First-principles data

Task: estimate the PBE+D2 result for Zn₃S₂Se (R3) (remark: doubtful: it includes the strain energy of another functional's geometry).
Answer: formation energy -0.8 eV atom⁻¹

Q: What does DFT (PBEsol) give for a β-Sn(110) slab (slab thickness = 6.2 Å)?
A: The γ_surf is 0.7 J/m^2.
In experiments on Sn (I41/amd), the mean surface energy is 0.685 J/m² (in Sn vapour, wire stretching).

Q: What does MACE-MPA-0 (machine-learned potential) give for the strontium hafnium tin oxide Sr₂HfSnO₆ (C2/m)?
A: The formation energy is -3.0 eV atom⁻¹.

Q: What does revPBE give for In₄AlGaP₄As₂ (P2)?
A: The theoretical largest energy gap near the Fermi level is 0.967 eV and the theoretical highest occupied to lowest unoccupied eigenvalue gap is 0.967 eV.

Task: estimate the DFT (PBE) result for a neutral C vacancy (site 3 of 3) in Si7C3 (Cm) (30-atom cell, Si-rich).
Answer: defect formation enthalpy ΔH_f -0.9 eV

Task: estimate the PBE0@PBE result for a two-dimensional (2D) nanosheet of MoSTe.
Answer: theoretical band gap E_g 2.2 eV

Q: What does PBE0@PBE give for the cadmium lead oxide CdPb₃O₄ (P4mm)?
A: The theoretical E_g (direct) is 3.286 eV.

Task: estimate the DFT (PBEsol) result for P_C (site 5 of 6) in NbSiC₂ (P3m1) (1/18 substitution).
Answer: substitution energy E_sub -0.1 eV

Task: estimate the HSE06@PBE result for Ga₃As₂Sb (Imm2).
Answer: theoretical band gap E_g 0.8 eV

Task: estimate the DFT (PBE) result for a Ge₅Si(100) slab (Imm2) (6.0 Å thick hydrogen-passivated film).
Answer: E_vac − E_VBM 4.6 eV

Task: estimate the DFT (PBEsol) result for a (001) film of MgCuAl2 (about 7 Å thick).
Answer: work function φ 3.9 eV

Q: What does DFT (PBE) give for the (10-10) surface of wurtzite GaN (P63mc) (5.6 Å film)?
A: The E_vac − E_VBM is 5.7 eV.
When GaN (P63mc) is measured, the ionisation energy is 7.5 eV (p-type; sum of electron affinity and band gap).

Task: estimate the DFT (PBEsol) result for Bi_Sb in a sheet of SnSb₂Te₄ (1/8 substitution).
Answer: theoretical largest energy gap near the Fermi level 0.577 eV and theoretical highest occupied to lowest unoccupied eigenvalue gap 0.577 eV

Q: What does SevenNet-l3i5 (machine-learned potential) give for intermetallic NiAl (R3̄m)?
A: The average volume per atom is 13 Å3/atom.
In experiments on NiAl (Pm-3m), the volume is 11.96 Å³/atom (diffraction).

Q: What does DFT (r2SCAN) give for ordered Si₀.₇₅Ge₀.₂₅ (Fmm2)?
A: The bulk modulus B is 83 GPa.

Q: What does DFT (PBEsol) give for the sodium silver indium sulfide Na₂AgIn₃S₆ (C2/m)?
A: The lattice parameter a is 6.548 angstrom, the b lattice parameter is 11.33 angstrom, the unit-cell parameter c is 6.848 angstrom, the calculated density is 4.754 g cm⁻³, the mean nearest-neighbour (NN) spacing is 2.655 angstrom and the lattice angle β of the conventional cell is 108.2 °.

Q: What does revPBE give for a neutral In-on-Ag antisite (site 1 of 4) in Ag6InSn (Pmm2) (32-atom cell)?
A: The mean density of states in a window of roughly ±0.4 eV centred on E_F is 0.324 states/eV per atom.

Q: What does HSE03 give for an ordered Ge₀.₇₅Si₀.₂₅(100) slab (P4̄m2) (5.9 Å thick hydrogen-passivated film)?
A: The theoretical E_g (direct) is 1.976 eV.

Task: estimate the DFT (PBE) result for a (0001)-oriented surface of tin oxide SnO₂ (P3₂21) (slab thickness = 10.6 Å).
Answer: E_vac − E_VBM 7.4 eV
In the lab, SnO2 (P42/mnm) shows an ionisation energy of 7.9 eV (valence band maximum relative to vacuum).

Task: estimate the PW91 result for Ga2Al4As2PSb3 (Pm) (remark: doubtful: it includes the strain energy of another functional's geometry).
Answer: ΔE_mix vs. Pm Ga₂Al₄As₃Sb₃ and Pm Ga₂Al₄P₃Sb₃ 2.063 meV atom⁻¹

Q: What does GFN1-xTB (tight binding) give for ordered Si₀.₆₂₅Ge₀.₃₇₅ (Cm)?
A: The average volume per atom is 24 Å3/atom.

Q: What does PET-OMAD-S (machine-learned potential) give for the (0001) surface of Hf3Sb (P63/mmc) (7.7 Å film)?
A: The γ_surf is 1.4 J/m^2.

Task: estimate the DFT (PBEsol) result for a two-dimensional (2D) nanosheet of magnesium calcium chloride Mg₂CaCl₆.
Answer: E_vac − E_VBM 8.2 eV

Q: What does DFT (r2SCAN) give for BaCaTi2O6 (P4/mmm)?
A: The average volume per atom is 12 Å3/atom.